First-principles data

We ran PBEsol, harmonic on delta-AlLiO2 and found that its PBEsol frequency of the lowest zone-center optical mode (imaginary given as negative) is 185 cm⁻¹, its highest Γ-point phonon frequency without LO-TO splitting (PBEsol) is 630 cm⁻¹, its lowest cell-doubling zone-boundary phonon frequency from PBEsol (imaginary frequencies given as negative) is 172 cm⁻¹, its largest imaginary phonon frequency from PBEsol (shown as negative, 0 if none) is 0 cm⁻¹, its highest phonon frequency calculated with PBEsol is 831 cm⁻¹ and its mean vibrational frequency calculated with the PBEsol functional is 456 cm⁻¹.

We ran r2SCAN on BaPtH2 (space group P4/mmm) and found that its ΔE_f is -0.64 eV/atom.

We ran HSE06 on CdGe2O6Zn (space group R3) and found that its ΔE_f is -1.55 eV/atom.

We ran r2SCAN on BaTeO3 (space group P-1) and found that its calculated direct band gap is 3.10 eV. In the lab, BaTeO3 (P21/m) shows a smallest direct gap of 3.8 eV (powder, diffuse reflectance).

We ran PBEsol with the coupling to phonons on BaInSn3 (space group I4mm) and found that its Sommerfeld constant γ is 8.25 mJ/(mol K²).

When Br2In (space group Pnna) is calculated with r²SCAN+rVV10 with independent particles and HSE06's gap, the absorption coefficient at 589 nm is 0.00 per μm.

When F6Li2Po (space group P-31m) is calculated with r2SCAN, the ΔE_f is -2.74 eV/atom.

When stannite Cu2MnS4Sn is calculated with r²SCAN+rVV10, averaged at 300 K, the mean hole effective mass m_h* is 1.29 m₀.

When CuLi2O2 (space group C2/m) is calculated with r2SCAN, the volume is 9.1 Å³ per atom. As measured, CuLi2O2 (Immm) has a volume of 9.80 Å³/atom (diffraction).

When HNaSe (space group R3m) is calculated with at 0 K, r²SCAN, the largest clamped electro-optic coefficient is 3.58 pm/V, the highest clamped EO figure of merit n³r is 23.9 pm/V and the clamped n³r/ε in the optimal direction (ε parallel to the applied field) is 3.35 pm/V.

When MgZn2-type ScTc2 (temperature: 300) is calculated with PET-OMAD, anharmonic (SCPH), on a structure that the potential relaxed and DFT didn't, the static frequency of the softest supercell mode at 300 K from SCPH with an MLIP is 48 cm⁻¹, the static frequency of the softest cell-doubling mode at 300 K (SCPH, machine-learned potential) is 48 cm⁻¹, the anharmonicity measure σ^A at 300 K (SCPH, MLIP) is 0.12, the F_vib(300 K, SCPH, MLIP) is -13.7 meV per atom and the lowest temperature of dynamical stability from SCPH with an MLIP is 0.0 K.

We ran HSE06 with spin-orbit coupling on ordered HfSe1.5S1.5 (space group Pm) and found that its calculated energy gap is 1.11 eV.

We ran HSE06 with spin-orbit coupling on S3TaTl (space group Pnma) and found that its HSE06 band gap including spin–orbit coupling is 0.87 eV, its E_inv (HSE06, negative for inverted bands) is 0.92 eV and its topologically nontrivial band gap calculated with HSE06 is 0.00 eV.

When As2CaMo (space group P63/mmc) is calculated with r2SCAN, the mass density is 5.87 g cm⁻³ and the cohesive energy is 4.10 eV/atom.

When Li6N4W (space group P42/nmc) is calculated with r2SCAN, the ΔE_f is -0.91 eV/atom.

We ran PBE on LuNiIrB (space group P3212) and found that its magnetic moment is 0.00 μB per atom.

When F6HfRb2 (space group P-3m1) is calculated with HSE06, the calculated energy gap is 9.54 eV.

When LaB3N4 (space group P-62c) is calculated with r2SCAN, the ΔE_f is -1.35 eV/atom.

We ran HSE06+D3 on ordered ZrSe1.5S1.5 (space group Pm) and found that its volume is 21.3 Å³ per atom.

We ran r²SCAN+rVV10 on LiMnAuTe2 (space group P3m1) and found that its calculated energy gap is 0.74 eV.

We ran r2SCAN on AsMgNi (space group Pnma) and found that its fraction of incident solar radiation absorbed by a flat surface is 52 %, its −ε′/ε″ (633 nm) is 0.00, its power reflection coefficient at 633 nm is 37 %, its T_vis (daylight, 10 nm thick film) is 49 %, its ΔR between polarizations at 633 nm is 16 points and its a* − b* is 14.

We ran r²SCAN+rVV10 on CrIS (space group Pmmn) and found that its conduction-band density of states effective mass is 2.60 m₀, its m*_e along the lightest axis is 0.28 m₀, its heaviest principal electron mass is 24.29 m₀, its vertical energy gap from the conduction band edge to the next band up is 0.03 eV, its hole DOS mass is 1.37 m₀ and its smallest principal effective mass of holes is 0.75 m₀.

We ran r2SCAN on Cu3KSe3 (space group Pm-3n) and found that its magnetic moment is 0.00 μB per atom.

When P3-CoNaO2 is calculated with r²SCAN+U, the magnetic moment is 0.00 μB per atom.